Simulation summary

We ran PET-OMAD-S (machine-learned potential) on Ti$_{4}$GaC$_{2}$As (P$\bar{6}$m2) and found that its bulk modulus is 148 GPa. When Au$_{4}$Se$_{4}$Br$_{3}$Cl (P1) is calculated with DD-PBE0, the theoretical smallest direct gap is 1.287 eV. When stannite Cu2CdSiTe4 (I-42m) (+3% biaxial strain in the (110) plane, other dimensions held) is calculated with evGW@r²SCAN, the theoretical band gap is 0.67 eV. When ordered Mg$_{0.5}$Hg$_{0.5}$Te (P$\bar{4}$m2) is calculated with DFT (r2SCAN) (remark: doubtful: two programs disagree under PBEsol), the mean linear thermal expansion coefficient at 300 K is 5.974 10⁻⁶/K. We ran hybrid DFT (HSE06) on CrNbC$_{2}$ (Pmm2) and found that its lowest optical phonon at the zone centre (negative if imaginary) is 213.8 cm⁻¹. We ran PBEsol+DMFT on Hf2CrN3 (Immm) (-0.75% biaxial strain in the (001) plane) and found that its largest lasting moment of a d shell in the paramagnet is 2.305 μB and its largest instantaneous moment of a d shell is 2.742 μB. Measurements on Sr2Ta2O7 (Cmcm) find a band gap of 4.6 eV (powder). We ran GLLB-SC on Sr$_{2}$Ta$_{2}$O$_{7}$ (Cmcm) and found that its theoretical smallest direct gap is 5.210 eV. We ran r²SCAN-L on MoNiSi$_{2}$ (P4/nmm) and found that its theoretical band gap is 0.00 eV. We ran DFT (r2SCAN) on Fe6ZnGe (P4/mmm) (+0.8% biaxial strain in the (001) plane) and found that its density of states within about 0.2 eV of the Fermi level is 0.411 states/eV per atom, its spin polarisation near the Fermi level is -41.07 %, its largest spin moment on one atom is 2.692 μB, its energy relative to the unstrained cell is 0.781 meV/atom and its mean in-plane stress, positive in tension is 1.150 GPa. We ran DFT (r2SCAN) on L12 YAl$_{3}$ and found that its electron-phonon coupling constant λ is 0.251 and its electrons' mean free path at 300 K is 18.72 nm. We ran DFT (PBEsol) on InAl$_{4}$As$_{3}$P$_{2}$ (Imm2) and found that its theoretical smallest direct gap is 1.150 eV. When BaSrGa4O8 (P-31m) is calculated with MACE-MPA-0 (machine-learned potential), the bulk modulus is 87 GPa. When Zr$_{3}$Co (Cmcm) (applied [010]–[001] shear of +0.75%) is calculated with DFT (LDA), the density of states within about 0.2 eV of the Fermi level is 1.229 states/eV per atom. We ran DFT (PBEsol) on Sr$_{2}$FeO$_{2}$F$_{2}$ (I4/mmm) (-3.6% uniaxial deformation along [110]) and found that its magnetic moment is 0.39 μB per atom. We ran SG4 on InAl$_{3}$P$_{3}$Sb (Pmm2) and found that its theoretical smallest direct gap is 0.779 eV. Measurements on unstrained ZnAl2Se4 (I-4) find a band gap of 3.52 eV (13 K, optical energy gap). We ran r²SCAN+rVV10 on ZnAl2Se4 (P-42m) (+1.5% uniaxial strain along [110], other dimensions held) and found that its theoretical band gap is 2.56 eV. We ran DFT (r2SCAN) on Rh$_{2}$CuGe (Fm$\bar{3}$m) and found that its density of states within about 0.2 eV of the Fermi level is 0.367 states/eV per atom and its mean Fermi velocity is 5.422 10⁵ m/s. We ran DFT (r2SCAN) on VWN (Imma) and found that its electron-phonon coupling constant λ is 0.465 and its electrons' mean free path at 300 K is 5.025 nm. We ran hybrid DFT (HSE06) on MgRuO4 (Pnc2) (-0.8% biaxial strain in the (001) plane) (remark: doubtful) and found that its theoretical band gap is 0.88 eV. When Cs$_{2}$KBr$_{3}$ (P$\bar{3}$m1) is calculated with DFT (PBEsol), the elastic constant C13 is 10.98 GPa, the elastic constant C33 is 18.69 GPa, the elastic constant C44 is 10.48 GPa, the Poisson's ratio (Hill average) is 0.296, the longitudinal speed of sound in a polycrystal is 2.465 km/s and the transverse speed of sound in a polycrystal is 1.327 km/s. When Mo$_{3}$N$_{2}$ (R$\bar{3}$c) is calculated with DFT (LDA), the density of states within about 0.2 eV of the Fermi level is 0.577 states/eV per atom. When FrCdCl$_{3}$ (Pm$\bar{3}$m) is calculated with PBEsol+D3(BJ)+SOC, the bulk modulus is 40 GPa. Experiment gives SrC2 (I4/mmm) a volume of 19.09 Å³/atom (diffraction). We ran vdW-DF3-opt1 on SrC$_{2}$ (C2/m) and found that its volume is 18.7 Å³ per atom. We ran SevenNet-0 (machine-learned potential) on L21 Co$_{2}$FeAl (-1.5% uniaxial deformation along [111]) (remark: without LO-TO splitting) and found that its highest zone-center phonon is 329 cm⁻¹. When Ba$_{4}$Au$_{2}$AsP (P2/m) is calculated with PET-MAD-S 1.6 (machine-learned potential), the formation energy is -1.10 eV per atom. When Au2AgPd2Sn (P-4m2) is calculated with DFT (LDA), the theoretical band gap is 0.00 eV. When Rb2SiSe3 (P-1) is calculated with DFT (PBEsol), the static dielectric constant is 8.3. When KIF2 (P63/mmc) (-1.5% biaxial strain in the (10-10) plane) is calculated with HSEsol, the volume is 24.9 Å³ per atom. When MgZnCd$_{2}$Te$_{4}$ (Cm) is calculated with revPBE0, the bulk modulus is 38 GPa. Experimentally, BN (P63/mmc) has a highest zone-centre phonon of 1366 cm⁻¹ (hexagonal, AA' stacking, Raman spectroscopy). We ran DFT (LDA) on h-BN (P63/mmc) (remark: doubtful: the differences between the cells may be largely numerical noise or rounding; without LO-TO splitting) and found that its highest zone-center phonon is 1387 cm⁻¹. When Ti6Al2C (P4/mmm) is calculated with DFT (PBEsol) (remark: without LO-TO splitting), the highest zone-center phonon is 710 cm⁻¹. In the lab, unstrained TiCo2Al (Fm-3m) shows a saturation moment per atom of 0.177 μB (at 4.2 or 5 K). When Heusler TiCo2Al (Fm-3m) (+3.6% biaxial strain in the (001) plane, other dimensions held) is calculated with DFT (r2SCAN), the magnetic moment is 0.25 μB per atom.